1. BaNi2P2O8 (space group R-3, No. 148): BEEF-vdW (remark: not the ground state) largest spin moment on one atom 1.602 μB [experiment: ordered moment = 2 μB (for Ni, 4.2 K, neutron diffraction)]
2. Co3CuN (space group Pm-3m, No. 221): HSE06 largest spin moment on one atom 1.861 μB
3. Ni2SiO4 spinel: EV93 largest spin moment on one atom 1.607 μB [experiment: Ni2SiO4 (Pnma): ordered moment = 2.03 μB (for Ni, 2 K, neutron powder diffraction)]
4. Ba2V3O9 (space group P21): r²SCAN+rVV10 largest spin moment on one atom 0.767 μB